First-principles data

Compound, Symmetry, System, observed, Method, Remark, Calculated energy band gap [eV]
trigonal Ba3SrNb2O9 (barium strontium niobium oxide), P-3m1, "ε_[11-20] = +1%, uniaxial", -, evGW0@r2SCAN, -, 4.8
tetragonal La-Pd-In compound LaPdIn3, I4mm, -, -, DFT-LDA, -, 0.0
trigonal Mo3HfC2N2, P-3m1, -, -, GGA-PBEsol, -, 0.0
cubic CuSi (copper silicide), Pm-3m, -, -, r2SCAN meta-GGA, -, 0.0
monoclinic Mg2CdZnTe4 (magnesium cadmium zinc telluride), Cm, "ε_[010] = +1.5%, uniaxial", -, SCAN, -, 1.8
Cs2Sr2PAs, P4mm, -, -, mBEEF, -, 1.8
orthorhombic Hf-Cd-Ag compound Hf6CdAg5, Cmm2, -, -, HSE06 hybrid DFT, -, 0.0
LiCuP2, C2/m, on the lattice of LiAuP2, -, HSE06 hybrid DFT, -, 0.7
monoclinic Sn2CaSrTeS3, Pm, -, -, GGA-PBEsol, "doubtful: the cells may differ in a second way, such as a distortion that only some of them made, so their differences needn't come from the stated change", 1.0
H4PbNCl3, R3, at 4 GPa, -, HSE06 hybrid DFT, -, 3.1
cubic Sr2BiTaO6 (strontium bismuth tantalum oxide), Fm-3m, -, -, evGW0@r2SCAN, -, 3.5
half-Heusler HfIrBi, F-43m, -, -, B3PW91, "doubtful: the run may have ended in a false, metastable or unconverged electronic or spin state", 0.2
rhombohedral TaS2 (tantalum sulfide), R-3m, -, -, r2SCAN+D3(BJ), -, 0.0
rhombohedral Ge2O3, R-3, -, -, HSE06 hybrid DFT, -, 3.9
Nb2Pd, P4/nmm, at 2 GPa, -, HSE06 hybrid DFT, -, 0.0
rhombohedral ordered In0.5Al0.5Sb, R3m, -, -, HSE06 hybrid DFT, -, 1.0
tetragonal NaFeI4 (sodium iron iodide), I-4, -, -, HSE06 hybrid DFT, -, 2.6
1T-PtSe2, P-3m1, +0.75% shear strain between [11-20] and [0001], "PtSe2 (1T, P-3m1): band gap = 0.62 eV (film, bilayer, scanning tunneling spectroscopy)", HSE06+D3(BJ), doubtful: it relaxed to a cell whose proportions differ from the given one's by over 8%, 0.0
monoclinic PtTaS3Se, Pm, -, -, SCAN+rVV10, -, 0.0
monoclinic YScAl2N4 (yttrium scandium aluminum nitride), C2/m, under biaxial strain of +3% in the (001) plane, -, HSE06 hybrid DFT, -, 1.8
monoclinic ZrVSe4 (zirconium vanadium selenide), C2/m, -, -, HISS, -, 0.0
AgAlO2, P63/mmc, +2% uniaxial strain along [0001], unstrained AgAlO2 (Pna21): band gap = 2.95 eV (powder), HISS, -, 3.4
orthorhombic Cu2SiS2Se, Imm2, fixed Cu2GeS2Se cell, -, MN12-SX, -, 1.3
SnInPSe, P3m1, -, -, r2SCAN+rVV10, -, 0.4